First-principles data

r2SCAN predicts that ScGaAlN3 (space group Imm2) has a volume of 9.8 Å³ per atom.
PET-OMAD-S (machine-learned potential) gives RbCd3ZnPAs2 (space group Pmm2) (remark: without LO-TO splitting) a highest zone-center phonon frequency of 249 cm⁻¹.
GFN1-xTB (tight binding) gives Ga5AlP2As4 (space group R3) (+3.6% uniaxial deformation along [1-100]) a volume of 23.5 Å³ per atom.
PET-OMat-S+D3(BJ) (machine-learned potential) predicts that In2Ga3AsSb4 (space group R3m) has a bulk modulus of 48 GPa.
LDA predicts that Zr4P2SeS3 (space group Pm) has a density of states within about 0.4 eV of the Fermi level of 0.339 states/eV per atom.
SOGGA predicts that C49 HfSi2 (space group Cmcm) ((010) in-plane biaxial strain of +1.5%) has a density of states within about 0.2 eV of the Fermi level of 0.255 states/eV per atom, an energy relative to the unstrained cell of 6.650 meV/atom and a mean in-plane stress, positive in tension of 4.464 GPa.
PBEsol predicts that VPdGa2 (space group P4/mmm) has a resistivity times mean free path, ρλ (mean over directions) of 11.89 10⁻¹⁶ Ω m², a resistivity times mean free path, ρλ (in the basal plane) of 13.82 10⁻¹⁶ Ω m², a resistivity times mean free path, ρλ (along c) of 9.304 10⁻¹⁶ Ω m², a Poisson's ratio (Hill average) of 0.351, a longitudinal speed of sound in a polycrystal of 5.202 km/s and a transverse speed of sound in a polycrystal of 2.489 km/s.
HSE06 predicts that InGa2Al2P5 (space group Cm) has a calculated band gap of 2.18 eV.
PBEsol gives HfNb2C3 (space group P-3m1) a resistivity at 300 K of 21.7 μΩ cm.
revTPSS gives KNbO3 (space group Amm2) ((001) in-plane biaxial strain of -1.2%) a calculated band gap of 2.16 eV.
PBEsol predicts that wurtzite BeO (space group P63mc) (under 2 GPa) has a volume of 6.8 Å³ per atom. Measurements on BeO (P63mc) at ambient pressure find a volume of 6.90 Å³/atom (diffraction).
BEEF-vdW predicts that C3BrN (space group P21/m) (remark: without LO-TO splitting) has a highest zone-center phonon frequency of 2274 cm⁻¹.
HSE06 gives Ga2O3 (space group C2/m) a calculated smallest direct gap of 3.158 eV. Measurements on Ga2O3 (β, monoclinic, C2/m) find a smallest direct gap of 4.76 eV.
PBEsol predicts that Mg6ZnO7 (space group R-3m) has a calculated band gap of 3.47 eV.
HSE06 predicts that NbNi2Sn (space group Fm-3m) has a density of states within about 0.2 eV of the Fermi level of 0.364 states/eV per atom and a mean Fermi velocity of 5.659 10⁵ m/s.
r2SCAN+rVV10 gives 1T-ZrTe2 (+4.5% uniaxial deformation along [1-100]) a calculated band gap of 0.00 eV.